First-principles data

formula & space group & case & functional & workfunction [eV] & expt. \\
\hline
HfThN$_2$ & R-3m & (0001) face & r²SCAN & 3.1 & - \\
Mg2MnPd6 & P42/mnm & (110) surface & r²SCAN & 4.4 & - \\
BaPdSi3 & I4mm & (110) surface & r²SCAN & 3.4 & - \\
Au$_4$Cu$_3$ & I4/mmm & (107) face & r²SCAN & 5.0 & - \\
Rh$_2$CeAs$_2$ & P4/nmm & (110) face & r²SCAN & 3.7 & - \\
CoVGe & Pnma & (111) face & r²SCAN & 4.3 & - \\
UZrC2 & R-3m & (10-14) surface & r²SCAN & 2.5 & - \\
Tc$_2$MoB & Cmcm & (021) face & r²SCAN & 4.6 & - \\
Y$_6$GeS$_4$ & Cmcm & (001) face & r2SCAN+rVV10 & 3.3 & - \\
1T-TaSe$_2$ & P-3m1 & (0001) face & vdW-DF-cx & 4.9 & TaSe2 (P63/mmc): work function 5.5 eV (film, 4 layers, in-situ ultraviolet photoemission) \\
CdAuAg$_3$ & P2$_1$/m & (21-1) face & r²SCAN & 4.4 & - \\
L12 ScGa3 & Pm-3m & (111) surface & r²SCAN & 4.3 & - \\